Computed values

Formula & Space group & System & Theory & Calculated band gap [eV] & measured \\
\hline
MgHgZnTe$_{3}$ & Cm, no. 8 & (010) face, 8.9 Å thick & HSEsol & 2.3 & - \\
Ca$_{2}$GaSi & Amm2, no. 38 & (110) face, 8.9 Å thick & HSE06 & 0.0 & - \\
Y5N & R-3m & (11-20) surface, 5.2 Å film & WC & 0.0 & - \\
LaRhNiP$_{2}$ & P4/nmm, no. 129 & (100) face, 8.1 Å thick & HSE06 & 0.0 & - \\
Ti$_{4}$AuInC$_{2}$ & P$\bar{6}$m2, no. 187 & (11$\bar{2}$0) face, 4.6 Å thick & HSE06 & 0.0 & - \\
CsAgCl2 & P4/nmm & - & WC & 2.0 & CsAgCl2 (Cmcm): optical gap = 4.17 eV (powder, UV-vis spectrum) \\
ordered W$_{0.5}$Mo$_{0.5}$Si & P4mm, no. 99 & (110) face, 13.4 Å thick & r2SCAN & 0.0 & - \\
Ag$_{2}$Cu$_{3}$F$_{8}$ & C2/m, no. 12 & - & HSE06 & 3.5 & - \\
CaLaCuGa & - & slab cut parallel to the (110) plane, ca. 10 Å thick, outermost calcium exchanged for barium & HSE06 & 0.0 & - \\
Ca$_{3}$Au$_{2}$AgIn$_{3}$ & P$\bar{6}$2m, no. 189 & (10$\bar{1}$0) face, 6.8 Å thick & r2SCAN & 0.0 & - \\
Ta2W3Mo4 & P-3m1 & (11-20) surface, 6.7 Å film & HSE06 & 0.0 & - \\
Y$_{3}$ScSi$_{6}$Ge$_{6}$ & Cm, no. 8 & - & PBEsol & 0.0 & - \\
VCr$_{5}$Pd$_{2}$ & P$\bar{4}$m2, no. 115 & - & r2SCAN & 0.0 & - \\
MgSc$_{3}$In$_{2}$ & - & slab cut parallel to the (110) plane, ca. 8 Å thick, outermost indium exchanged for gallium & HSE06 & 0.0 & - \\
Cd$_{2}$OS & Pmmn, no. 59 & - & r²SCAN+D4 & 0.7 & - \\
Sc$_{5}$CN$_{4}$ & I4/m, no. 87 & (001) face, 9.0 Å thick & HSE06 & 0.0 & - \\
CaMg$_{2}$V$_{2}$O$_{8}$ & R3m, no. 160 & - & HSE06 & 4.6 & - \\
LaZn$_{3}$Si & I4mm, no. 107 & - & HSE06 & 0.0 & - \\
MoRu$_{7}$ & P$\bar{6}$m2, no. 187 & (11$\bar{2}$0) face, 5.4 Å thick & r²SCAN+SOC & 0.0 & - \\
CoNiCu$_{3}$ & R3m, no. 160 & (11$\bar{2}$0) face, 3.7 Å thick & HISS & 0.0 & - \\
CdAlAsSe & R3m, no. 160 & (11$\bar{2}$0) face, 4.1 Å thick & HSE06 & 3.0 & - \\
Nb3Co2Rh & Cm & - & PBEsol & 0.0 & - \\
TiPt5 & - & (100) film, about 10 Å thick & r2SCAN & 0.0 & - \\
La2Rh2Au & Cmmm & - & HSE06 & 0.0 & - \\
ZrSnTe4 & P2/m & sheet, 2 layers & LDA & 0.0 & - \\
In$_{3}$GaNAs$_{3}$ & P1, no. 1 & - & optPBE-vdW & 0.0 & - \\
BaGeAs & - & slab cut parallel to the (11$\bar{2}$0) plane, approximately 9 Å thick & HSE06 & 0.0 & - \\
TaMoReSe6 & Cm & sheet, 1 layer & HSE06+D3 & 1.5 & - \\
ZnO & I4/m, no. 87 & - & HSE06 & 2.8 & ZnO (hexagonal): band gap = 3.3 eV (4 K, direct) \\
SnPt$_{2}$STe$_{4}$Se & Cm, no. 8 & - & optB88-vdW & 0.0 & - \\
CdZn$_{2}$S$_{3}$ & Cc, no. 9 & (010) face, 5.9 Å thick & HSE06 & 3.2 & - \\
montroydite (HgO) & Pnma, no. 62 & - & r²SCAN+rVV10 & 1.4 & band gap = 2.19 eV (powder, photoconductivity) \\